Computed values

Mo2S3Se, sheet, -1.2% biaxial strain in its plane
functional: MS2
theoretical Eg^dir: 1.714 eV

IrNiGeSi (Pmn2₁)
functional: PET-OMat-S (machine-learned potential)
cell volume per atom: 14 Å³ per atom

cubic SrTiO₃
functional: SCAN
E_form: -3.5 eV per atom
experiment: formation enthalpy -1670.7 kJ/mol (cubic, 298 K)

Ti₄CrFe₂Pt (R3m)
functional: DFT-PBE
cell volume per atom: 14 Å³ per atom

InLiO (P4/mmm), +0.8% biaxial strain in the (110) plane
functional: DFT-r2SCAN
density of states N(E) averaged over approximately EF ± 0.2 eV: 0.119 states/eV per atom

HfWCSi (R3m)
functional: PET-OMat-S (machine-learned potential)
elastic stiffness c44: 18.07 GPa
Poisson's ratio (Voigt–Reuss–Hill average): 0.408
aggregate compressional wave velocity VP: 4.510 km/s
polycrystalline transverse sound velocity: 1.775 km/s
Debye characteristic temperature from elastic data: 246.5 K

Y₃Fe₄Co₉B₂ (P6/mmm)
functional: DFT-PBE
unit-cell edge length a: 5.044 Å
unit-cell edge length c: 10.66 Å

ThO2 (Pnma)
functional: DFT-r2SCAN
lowest q = 0 optical phonon frequency ν_opt (minus sign if imaginary): 60.42 1/cm
mean electronic dielectric constant ε∞: 5.000
static refractive index n(0) averaged over directions: 2.236
experiment: ThO2 (Fm-3m): electronic permittivity 4.3 (square of refractive index above lattice frequencies), refractive index 2.17 (at 589 nm)

NiCuAl₂ (P4/mmm)
functional: PET-OMat-S (machine-learned potential)
shear modulus (VRH average): 55.60 GPa
VRH-averaged elastic modulus E: 146.9 GPa
elastic stiffness c11: 169.9 GPa
elastic stiffness c12: 122.9 GPa
elastic stiffness c13: 121.3 GPa
elastic stiffness c33: 162.9 GPa

Pb₂ZrTiO₆ (I4mm), biaxially strained by -0.8% in the (001) plane
functional: DFT-PBEsol
unit-cell edge length a: 5.624 Å
unit-cell edge length c: 8.398 Å
ρ: 8.120 g/cm³
avg. NN distance rNN: 2.042 Å
shortest center-to-vertex distance in the Ti coordination polyhedron: 1.823 Å
maximum first-shell Ti–neighbour separation r_max: 2.240 Å

RuSe₂ (Pa-3), at 6 gigapascals
functional: DFT-PBEsol
cell volume per atom: 17 Å³ per atom
experiment: RuSe2 (Pa-3) at ambient pressure: volume 17.42 Å³/atom (diffraction)

CdScS2Cl (P2/m)
functional: WC
cell volume per atom: 22 Å³ per atom

RuCoNiSi6 (I4mm), at 6 GPa
functional: DFT-PBEsol
cell volume per atom: 13 Å³ per atom

GaAlO₃ (R-3), R-3-ordered, unlike-pair fraction 62%
functional: DFT (LDA)
remark: doubtful: it includes the strain energy of another functional's geometry
energy per atom referenced to the R3c atomic arrangement: 14.35 meV/atom

Ti₃Nb₂Cr₃N₈ (Pm), biaxially strained by +3.6% in the (010) plane
functional: DFT-PBEsol
unit-cell edge length a: 5.404 Å
unit-cell parameter b: 2.917 Å
unit-cell edge length c: 10.03 Å
ρ: 6.378 g/cm³
avg. NN distance rNN: 2.076 Å
shortest center-to-vertex distance in the Ti coordination polyhedron: 2.062 Å

tetragonal AgGaS₂, at 1 gigapascals
functional: DFT-PBEsol
lowest q = 0 optical phonon frequency ν_opt (minus sign if imaginary): 31.89 1/cm

glaserite-type K₃NaCr₂O₈
functional: DFT-PBEsol
cell volume per atom: 15 Å³ per atom
experiment: volume 15.97 Å³/atom (diffraction)

D022 NbPd3 (I4/mmm), +2.4% biaxial strain in the (100) plane, other dimensions held
functional: DFT-PBEsol
density of states N(E) averaged over approximately EF ± 0.2 eV: 0.492 states/eV per atom
average Fermi velocity: 4.404 10⁵ m/s
strain energy Es: 23.74 meV/atom
direction-averaged in-plane stress σip (positive for tension): 10.35 GPa

willemite-II Si3N4 (I-43d), at 15 GPa
functional: DFT-PBEsol
theoretical Eg^dir: 4.278 eV
experiment: Si3N4 (Fd-3m) at ambient pressure: band gap 5.05 eV

YIn₄N₅ (I4/m), at the lattice parameters of YSc₄N₅
functional: r2SCAN+rVV10
theoretical band gap: 1.4 eV

cubic perovskite SrFeO3 (Pm-3m), no spin
functional: DFT-PBE
unit-cell edge length a: 3.806 Å
ρ: 5.767 g/cm³
avg. NN distance rNN: 2.061 Å
experiment: SrFeO3 (cubic perovskite, Pm-3m): a = 3.851 Å; SrFeO3 (perovskite, Pm-3m): density 5.488 g/cm³ (from unit-cell volume)

Ta₂O₅ (Cm), [001] axis strained uniaxially by -0.8%
functional: DFT-PBE
maximum first-shell Ta–neighbour separation r_max: 2.280 Å
average strain perpendicular to the loading direction: 0.181 %

Li₃PSeS₃ (Aem2)
functional: DFT-HSE06
remark: doubtful: it includes the strain energy of another functional's geometry
energy per atom referenced to the Cm atomic arrangement: 0.784 meV/atom

half-Heusler TaFeSb (F-43m)
functional: DFT-PBE
lowest q = 0 optical phonon frequency ν_opt (minus sign if imaginary): 175.9 1/cm
mean electronic dielectric constant ε∞: 21.43
static refractive index n(0) averaged over directions: 4.629
optical birefringence (extraordinary minus ordinary): 0.000

wurtzite ZnSe (P63mc), +0.5% uniaxial strain along [0001]
functional: HSE06@PBE
theoretical band gap: 2.4 eV
experiment: unstrained ZnSe (wurtzite, P63mc): band gap 2.8 eV

MgZnSn₄O₁₀ (Amm2), biaxially strained by -1% in the (001) plane
functional: DFT-r2SCAN
maximum first-shell Zn–neighbour separation r_max: 2.307 Å
strain component in the direction normal to (001): 0.768 %

ordered SnS₀.₂₅Se₀.₇₅ (Pmmm), at the lattice parameters of Ge₄SSe₃
functional: vdW-DF-C09
theoretical band gap: 0.0 eV
experiment: unstrained SnS0.25Se0.75 (alloy, Pnma): band gap 0.99 eV (77 K)

TaVNbCN₂ (Amm2), biaxially strained by -3% in the (010) plane
functional: DFT (LDA)
theoretical band gap: 0.0 eV

ordered Na₀.₇₅Li₀.₂₅S (P-3m1)
functional: PET-MAD-S 1.6+D3(BJ) (machine-learned potential)
E_form: -1.1 eV per atom

ordered W₀.₅Mo₀.₅S₂ (P-6m2), biaxially strained by +3% in the (0001) plane
functional: LDA+SOC
theoretical band gap: 0.4 eV
experiment: unstrained W0.5Mo0.5S2 (alloy, P63/mmc): band gap 1.4 eV (photoluminescence at ambient conditions)

CdNi₂Br₆, two-dimensional crystal
functional: PBE+U
maximum local spin moment: 1.595 Bohr magnetons

NbRu₃O₈ (R-3)
functional: GFN1-xTB (tight binding)
lowest q = 0 optical phonon frequency ν_opt (minus sign if imaginary): -201.4 1/cm